Computed values

NbSe4W (space group C2/m, no. 12), 2D slab, layer count 2 by PBE+D3(BJ) → electron work function 5.39 eV
rock-salt titanium monocarbide (space group Fm-3m, no. 225), (001)-oriented surface, d_slab = 10.7 Å by vdW-DF-C09 (remark: doubtful: it includes the strain energy of another functional's geometry) → surface energy 2.25 J/m2 [experimental value: TiC (Fm-3m): mean surface energy 1.19 J/m² (polycrystal)]
GaInS3 (space group Cm, no. 8) by PET-OMAD-S (machine-learned potential) → formation energy per atom -0.57 eV/atom
As5Ga3In2 (space group C2, no. 5), (100)-oriented surface, d_slab = 9.2 Å by MACE-MPA-0 (machine-learned potential) → surface energy 0.69 J/m2
Mo4SeS3Te4, neutral Mo vacancy (next to 2 S, 1 Se and 3 Te) in a sheet, 36-atom cell by hybrid DFT (HSE06) → calculated E_LUMO − E_HOMO 0.491 eV, total magnetic moment per cell 1.995 Bohr magnetons, highest spin moment of any atom 0.370 Bohr magnetons
Pb3Si2C (space group I-4m2), (100) surface, 4.1 Å film by DFT (LDA) → surface energy 0.66 J/m2
Cs2LiO4V (space group Cmc21, no. 36) by DFT (PBEsol) → volume per atom 18.5 A^3/atom [experimental value: volume 19.02 Å³/atom (diffraction)]
B3Ir2 (space group C2/m, no. 12), (100)-oriented surface, d_slab = 15.7 Å by DFT (PBE) → mean density of states in a window of roughly ±0.2 eV centred on EF 0.266 states/eV per atom
hafnium titanate (space group I41md, no. 109) by LAK (remark: doubtful: it includes the strain energy of another functional's geometry) → formation energy per atom -3.64 eV/atom [experimental value: HfTiO4 (orthorhombic alpha-PbO2 type, disordered, Pbcn): formation enthalpy -2034 kJ/mol (powder, 298 K, oxide-melt solution calorimetry with tabulated oxide enthalpies)]
SSe7W4 (space group P3m1, no. 156), Ta_W center (site 3 of 4), site fraction 1/12 by PBE+D3(BJ) → energy of substitution -0.86 eV
tetragonal FeTe (space group P4/nmm) by rev-vdW-DF2 → mean density of states in a window of roughly ±0.2 eV centred on EF 0.723 states/eV per atom, ⟨vF⟩ 2.891 10⁵ m/s, spin polarisation in the vicinity of the Fermi level 15.50 %, highest spin moment of any atom 1.981 Bohr magnetons [experimental value: ordered moment 2.3 μB (for Fe, approximate)]
NiPd (space group C2/m, no. 12), Pd_Ni^{×} center (next to 7 Ni and 5 Pd), 24-atom host supercell, Ni-rich regime by DFT (PBEsol) → ΔEf 0.00 eV
LiNaNb2O6 (space group R3, no. 146) by DFT (PBEsol) → calculated largest energy gap near the Fermi level 4.036 eV, calculated E_LUMO − E_HOMO 4.036 eV
Y2HfSiO7 (space group Cm) by MACE-MPA-0 (machine-learned potential) → formation energy per atom -3.50 eV/atom
MgZnSSe (space group P3m1), (11-20) surface, 7.9 Å film by DFT (PBEsol) → surface energy 0.37 J/m2
CNTi4 (space group I-4m2, no. 119), (100)-oriented surface, d_slab = 8.3 Å by vdW-DF-cx → electron work function 3.11 eV